First-principles data

compound, symmetry, case, theory, remark, result, experiment
La2SiBr2, P-3m1, -, HSE12s, -, computed VBM–CBM gap 0.5 eV, -
ZnSbAs, P3m1, -1.5% biaxial strain in the (0001) plane, DFT (LDA), -, DOS within ~0.2 eV of EF 0.358 states/eV per atom; avg. Fermi velocity vF 9.706 10⁵ m/s, -
Co7Pt, Fm-3m, -, DFT-PBEsol, -, a-axis length 7.102 Å; D_calc 11.27 g/cm3; average nearest-neighbor distance ⟨dNN⟩ 2.511 Å; shortest Pt–neighbor distance in the first coordination shell 2.511 Å; distance from platinum to the furthest atom in its first coordination sphere 2.511 Å, -
Ca2Ag4Zn3Ga, P-4m2, -, DFT (LDA), -, computed VBM–CBM gap 0.0 eV, -
BaIn4Bi2, C2/m, -, SG4, doubtful: it includes the strain energy of another functional's geometry, E_f -0.2 eV/atom, -
Ga2TeSe, Ima2, -1.5% biaxial strain in the (001) plane, evGW0@r²SCAN, -, computed VBM–CBM gap 0.6 eV, "GaTe0.5Se0.5 (alloy, monoclinic, C2/m): band gap = 1.8 eV (nanostructure, photoluminescence)"
WCo7, Fm-3m, +1% biaxial strain in the (001) plane, DFT-PBEsol, -, volume 11 A^3/atom, -
LaLu5Ru4Ni2, I4/mmm, -, BEEF-vdW, -, E_f -0.4 eV/atom, -
MgCoIrSn, F-43m, -3% biaxial strain in the (110) plane, HLE17, -, computed VBM–CBM gap 0.0 eV, -
2H-WTe2, P63/mmc, +1.5% uniaxial strain along [11-20], DFT-HSE06, -, computed VBM–CBM gap 1.2 eV, "WTe2 (Pmn21): band gap = 0.07 eV (nanostructure, 1 layer, micro-focus laser ARPES at 30-40 K)"
Ti2S3Te, P3m1, at 4 GPa, r²SCAN+rVV10, -, volume 19 A^3/atom, -
Ti2Sn, P6_3/mmc, -1.5% uniaxial strain along [11-20], DFT-r2SCAN, -, volume 18 A^3/atom, unstrained Ti2Sn (P63/mmc): volume = 17.81 Å³/atom (diffraction)
TiNb2Ru4Al, R3m, R3m order with 25% unlike pairs, DFT-PBEsol, -, DOS within ~0.4 eV of EF 0.578 states/eV per atom; highest Gamma-point phonon wavenumber of the calculated cell 315.9 cm-1; total energy minus that of the R-3m configuration in which 100% of pairs are unlike 9.347 meV/atom, -
C18H10Cl2O2Se2, P-1, at 4 GPa, r²SCAN+D3(BJ), doubtful, hole effective mass (harmonic mean over directions) 4.049 mₑ, -
In3B4N4P3, R3m, -, MS-B86bl, doubtful: it includes the strain energy of another functional's geometry, E_f 0.3 eV/atom, -
Ti2Ga, Cmcm, +1.5% shear strain between [001] and [100], mBEEF, -, computed VBM–CBM gap 0.0 eV, -